First-principles data

Al<sub>2</sub>GaBN<sub>4</sub> [Pm, no. 6]
functional: PBE0
computed minimum direct energy gap: 5.611 eV

macedonite (lead titanate)
functional: mBJ
computed minimum direct energy gap: 2.798 eV

Ge<sub>3</sub>ZrHf<sub>2</sub>O<sub>9</sub> [P4/mmm, no. 123]
functional: PBE0@PBE
computed minimum direct energy gap: 3.657 eV

InAlN<sub>2</sub> [Pm, no. 6], Pm-type order, 44% pairs of dissimilar atoms
functional: PBE0@PBE
computed minimum direct energy gap: 3.675 eV
experiment: Al0.5In0.5N (alloy, wurtzite, P63mc): optical gap = 2.56 eV (film, sputtered on sapphire, degenerate n-type 10^20-10^21 cm-3, Burstein-Moss shifted)

AlSc<sub>4</sub>N<sub>5</sub> [Immm, no. 71], (001)-plane biaxial strain: +1.5%
functional: HSE03
computed minimum direct energy gap: 1.694 eV

AlN (aluminum nitride)
functional: PBE+D4
computed minimum direct energy gap: 4.293 eV
experiment: band gap = 6.28 eV

Sn<sub>4</sub>S<sub>5</sub>Se<sub>3</sub> [P3m1, no. 156], (0001)-plane biaxial strain: +2.4%
functional: HSE06@PBE
computed minimum direct energy gap: 1.513 eV
experiment: unstrained SnS1.25Se0.75 (alloy, P-3m1): optical gap = 1.71 eV (300 K, piezoreflectance)

Mo<sub>3</sub>WTe<sub>8</sub> [Pmm2, no. 25]
functional: HSE06@PBE
computed minimum direct energy gap: 1.262 eV

Ga<sub>2</sub>BP<sub>3</sub> [Imm2, no. 44]
functional: PBE0@PBE
computed minimum direct energy gap: 2.639 eV

SnZrS<sub>4</sub>, isolated sheet
functional: DFT (LDA)
remark: doubtful: the gap is so narrow that the bands may be crossed or inverted
computed minimum direct energy gap: 0.817 eV

α-lithium gallate
functional: PBE0@PBE
computed minimum direct energy gap: 6.647 eV
experiment: LiGaO2 (Pna21): band gap = 5.6 eV (powder, optical band gap)

Sn<sub>2</sub>PbBaO<sub>6</sub> [Amm2, no. 38], (100)-plane biaxial strain: -3%
functional: DFT-r2SCAN
computed minimum direct energy gap: 2.960 eV

Ga<sub>8</sub>SeS<sub>7</sub> [P3m1, no. 156], pressurized to 1 GPa
functional: HSE06@PBE
computed minimum direct energy gap: 2.394 eV

Ga<sub>2</sub>SeS [P-6m2, no. 187]
functional: HSE06@PBE
computed minimum direct energy gap: 2.000 eV

InGa2As3 [Imm2], at 1 GPa
functional: HSE06@PBE
computed minimum direct energy gap: 0.905 eV

GeF<sub>2</sub> (germanium difluoride) [Pnma, no. 62]
functional: DFT-PBE
computed minimum direct energy gap: 4.438 eV

InCu7O4 [P2/m]
functional: DFT-r2SCAN
computed minimum direct energy gap: 0.861 eV

trigonal selenium, +2% strain applied along the [0001] axis
functional: PBE+D3(BJ)
computed minimum direct energy gap: 0.243 eV
experiment: unstrained Se (P3221): smallest direct gap = 1.95 eV (at an unstated temperature)

InAs (indium arsenide), +1.5% strain applied along the [111] axis
functional: DFT-HSE06
computed minimum direct energy gap: 0.301 eV
experiment: unstrained InAs (zinc blende, F-43m): band gap = 0.36 eV

Cs<sub>2</sub>Ge<sub>2</sub>Br<sub>3</sub>I<sub>3</sub> [Pmmm, no. 47], pressurized to 1.5 GPa
functional: HSE06@PBE
computed minimum direct energy gap: 0.835 eV

AlNaTe<sub>2</sub> [I4/mcm, no. 140], +1.5% strain applied along the [100] axis
functional: HSEsol
computed minimum direct energy gap: 1.971 eV

Zn<sub>5</sub>HgS<sub>6</sub> [P3m1, no. 156]
functional: HSE06+D3(BJ)
computed minimum direct energy gap: 2.077 eV

Mg<sub>2</sub>STe [P3m1, no. 156], (0001)-plane biaxial strain: -1%
functional: HSEsol
computed minimum direct energy gap: 2.270 eV

ZrO2 [P42/nmc], +1.5% biaxial strain in the (110) plane
functional: B3LYP
computed minimum direct energy gap: 5.982 eV
experiment: ZrO2 (tetragonal, P42/nmc): smallest direct gap = 5.87 eV (film, nanostructure, 5 nm layers in Al2O3 nanolaminate, Al2O3 absorption subtracted, optical transmission and reflection)

Li<sub>6</sub>S<sub>2</sub>ClI [P4/mmm, no. 123]
functional: PBE+D3(BJ)
computed minimum direct energy gap: 3.595 eV

Ta<sub>2</sub>O<sub>5</sub> (tantalum pentoxide) [Cmmm, no. 65], (001)-plane biaxial strain: -0.8%
functional: SCAN
computed minimum direct energy gap: 3.215 eV
experiment: unstrained Ta2O5 (Amm2): band gap = 4.0 eV (powder, diffuse reflectance)

SnSi2Ge3 [Cc]
functional: HSE06@PBE
computed minimum direct energy gap: 1.106 eV

AlInPAs [R3m, no. 160], (0001)-plane biaxial strain: -1%
functional: DFT-PBEsol
computed minimum direct energy gap: 0.741 eV

SiGe [Pm, no. 6]
functional: DFT-PBE
computed minimum direct energy gap: 0.402 eV

InI<sub>3</sub> (indium(III) iodide), isolated sheet
functional: PBE0@PBE
computed minimum direct energy gap: 3.625 eV

Pb<sub>2</sub>ZrTiO<sub>6</sub> (PZT 50/50) [P4/mmm, no. 123]
functional: DFT-HSE06
computed minimum direct energy gap: 2.830 eV

Ga<sub>2</sub>InScN<sub>4</sub> [Pm, no. 6], +1.5% strain applied along the [100] axis
functional: DFT-PBE
computed minimum direct energy gap: 1.383 eV